DFT results

Within PBEsol, a neutral Sb-on-Ti antisite (14-fold site) in CoTi₆Sb₂ (space group P6̄2m) (27-atom cell, from the pure elements) is found to have an E_f of 0.59 eV.
Pt substituting for Cu in Sn₄CuAu₂Co (space group P2/m) (1 in 4) was studied in r²SCAN+rVV10, where its DOS near EF (about ±0.4 eV) equals 0.443 states/eV per atom.
Within HISS, a thin (112̄0)-oriented layer of PdBaP (about 8 Å thick (on the ordered crystal's own axes), with Ca for the outermost Ba) is found to have a calculated minimum direct energy gap of 0.220 eV.
NiAsS (space group Pca21) was studied in r²SCAN+rVV10 (remark: doubtful: it includes the strain energy of another functional's geometry), where its formation energy equals -0.44 eV per atom.
Within PBEsol, the OsSc₄Cl₄ (110) surface (space group C2/c) (15.9 Å film) is found to have an electron affinity χ of 2.85 eV.
Within r²SCAN+D3(BJ), an isolated sheet of vanadium(IV) oxybromide (space group Immm) (1 layer) is found to have a maximum site-projected spin moment of 0.907 μ_B.
Within HSE06+D3(BJ), VSb₃Se₈ (space group R3̄m) is found to have a net magnetic moment μ of 0.17 μB/atom.
the W₄Ta (100) surface (space group I4/m) (7.1 Å film) was studied in LDA (remark: doubtful: it includes the strain energy of another functional's geometry), where its surface formation energy equals 4.23 J/m².
P substituting for S (site 6 of 6) in Sn₂Pb₃MgS₆ (space group P3m1) (1 in 18) was studied in r2SCAN (remark: doubtful: the cells may differ in a second way, such as a distortion that only some of them made, so their differences needn't come from the stated change), where its ΔE_sub equals 1.99 eV.
Within r2SCAN, A15 trichromium silicide is found to have a volume per atom of 11.2 Å³/atom. As measured, it has a volume of 11.81 Å³/atom (diffraction).
Hg₃Se₂Te (space group Cc) was studied in LDA (remark: doubtful: it includes the strain energy of another functional's geometry), where its formation energy equals -0.16 eV per atom.
A neutral As interstitial in arsenic(II) sulfide (space group P2₁2₁2₁) (32-atom cell) was studied in HSE06+D3(BJ), where its calculated energy gap between occupied and unoccupied states equals 1.041 eV, its total magnetic moment per cell equals 1 μ_B and its maximum site-projected spin moment equals 0.314 μ_B.
Within PBEsol, the ZnCuAs (0001) surface (space group P3̄m1) (14.4 Å film) is found to have a surface formation energy of 0.55 J/m².
Within HSE06, Br substituting for Te in La3Te2S (space group P-3m1) (1 in 8) is found to have a ΔE_sub of 0.69 eV.
Within r²SCAN+rVV10, vanadium substituting for Sb (3-fold site) in stibnite diantimony trisulfide (space group Pnma) (12.5% V) is found to have a total magnetic moment per cell of 2 μ_B and a maximum site-projected spin moment of 1.862 μ_B.
Within r²SCAN+rVV10, the CuLaCaTe₃ (010) surface (space group P2₁/m) (8.6 Å film) is found to have a surface formation energy of 0.70 J/m².
the hafnium monoboride (001) surface (space group Cmcm) (11.2 Å film) was studied in PET-OMat-S (machine-learned potential), where its surface formation energy equals 2.63 J/m².
Within HSE06, the lunar caustic (001) surface (space group P2₁2₁2) (20.4 Å film) is found to have a calculated minimum direct energy gap of 4.010 eV.
Within PBEsol, Au substituting for Al in manganese aluminum (space group P4/mmm) (1 in 16) is found to have a ΔE_sub of 0.82 eV.
AuCuNi₅Ir (space group Immm) was studied in LDA (remark: doubtful: the smearing may have much effect on the result), where its spin polarization near the Fermi level equals -5.39 % and its maximum site-projected spin moment equals 0.089 μ_B.
Within PBEsol, the AgAu₄Mn (101) surface (space group P4/mmm) (9.4 Å film) (remark: not the ground state) is found to have a surface formation energy of 1.43 J/m².
Mn substituting for Al in Ti2AlC MAX phase (space group P63/mmc) (25% Mn) was studied in PBEsol+SOC, where its DOS near EF (about ±0.4 eV) equals 0.518 states/eV per atom, its total magnetic moment per cell equals 2.872 μ_B, its maximum site-projected spin moment equals 3.290 μ_B and its largest orbital moment magnitude on any atom equals 0.006 μ_B.
The (100) surface of CsLiCu2Br4 (space group I222) (9.8 Å film) was studied in r2SCAN, where its ionization energy equals 5.41 eV.
Within HISS, the (001) surface of Y3Cu4Si2 (space group C2/m) (7.7 Å film) is found to have a workfunction of 3.46 eV.
A thin (110)-oriented layer of Pt₂RhTi₃ (about 8 Å thick ({110} on the underlying tetragonal axes), with Pd for the outermost Pt) was studied in r2SCAN (remark: doubtful), where its workfunction equals 4.22 eV.
Within LDA, a neutral Ca vacancy in Ca2Cu3ZnGe4 (space group P-4m2) (30-atom cell) is found to have a DOS near EF (about ±0.4 eV) of 0.360 states/eV per atom.
Sc substituting for Y (14-fold site) in AlZn₂Y₄Mg (space group R3̄m) (1 in 16) was studied in PBEsol, where its DOS near EF (about ±0.4 eV) equals 0.863 states/eV per atom.
A neutral Sn-on-Pd antisite (site 2 of 5) in Sn₃Pd₁₂Nb (space group P4/mmm) (32-atom cell) was studied in optB86b-vdW, where its DOS near EF (about ±0.4 eV) equals 0.496 states/eV per atom.
The neutral Cu vacancy in Fe₂CuS₃ (space group Pnma) (24-atom cell) was studied in PBEsol, where its DOS near EF (about ±0.4 eV) equals 0.731 states/eV per atom and its total magnetic moment per cell equals 0.054 μ_B.
Within PBEsol, RhMo₂Ti₂ (space group I4/mmm) is found to have a formation energy of -0.48 eV per atom.
As substituting for S (site 1 of 6) in MoWNbS₆ (space group P3m1) (1 in 24) was studied in rVV10, where its ΔE_sub equals 2.24 eV.
Within HISS, Mo substituting for Sb in KB₂SbO₆ (space group R3̄) (1 in 4) is found to have a calculated widest band gap in the vicinity of the Fermi level of 3.132 eV, a calculated energy gap between occupied and unoccupied states of 3.132 eV, a total magnetic moment per cell of 1 μ_B and a maximum site-projected spin moment of 0.640 μ_B.